DFT results

Formula  Symmetry  System  Theory  Remark  Result  experimental value
Sn2SeS3  R-3m  -  DFT (PBEsol)  -  calculated smallest direct gap 0.621 eV  -
platinum diselenide  -  freestanding sheet, both in-plane lattice constants changed by +1.5%  DFT (PBEsol)  without LO-TO splitting  highest zone-center phonon frequency 229 cm-1  -
LiZn2Pt  Fm-3m  -  DFT-LDA  -  calculated band gap 0.0 eV  -
Li2AgIn  F-43m  -  DFT (PBE)  -  density of states within about 0.2 eV of the Fermi level 0.327 states/eV per atom; mean Fermi velocity 10.23 10⁵ m/s; Drude plasma energy (mean over directions) 7.274 eV; resistivity times mean free path, ρλ (mean over directions) 9.892 10⁻¹⁶ Ω m²  -
InAlSb2  P-4m2  ε = +2.4% along [001], all other strain components zero  GW (G₀W₀@LDA)  -  calculated band gap 0.8 eV  -
HfWO5  Pmn21  -  PET-OMat-S (machine-learned potential)  without LO-TO splitting  highest zone-center phonon frequency 923 cm-1  -
spinel-type Fe2AlO4  -  -  CHGNet 0.3.0 (machine-learned potential)  -  volume 10 Å³/atom  -
HfZrSi4  Pmma  under biaxial strain of -0.5% in the (010) plane  DFT (PBE)  -  density of states within about 0.4 eV of the Fermi level 0.252 states/eV per atom; energy relative to the unstrained cell 0.621 meV/atom; mean in-plane stress, positive in tension -1.207 GPa  -
Sn2SeTe3  P3m1  -  r2SCAN+rVV10  -  formation energy -0.1 eV/atom  -
α-pentatantalum trisilicide  I4/mcm  I4/mcm symmetry prior to optimization  DFT (PBEsol)  -  formation energy -0.7 eV/atom  formation enthalpy = -76 kcal/mol (298 K)
β-quartz silica  -  under biaxial strain of +1% in the (0001) plane  DFT (PBEsol)  without LO-TO splitting  highest zone-center phonon frequency 1169 cm-1  unstrained SiO2 (P42/mnm): highest zone-centre phonon = 966.2 cm⁻¹ (Raman)
β′-NbRu  -  -  DFT (PBEsol)  -  density 10.42 g/cm³; mean distance to the nearest neighbour 2.725 Å; lattice constant a 3.027 Å; lattice constant c 3.373 Å; shortest distance from Ru to another atom 2.725 Å  a = 3.106 Å (β' martensite, tetragonal, intermediate-temperature phase)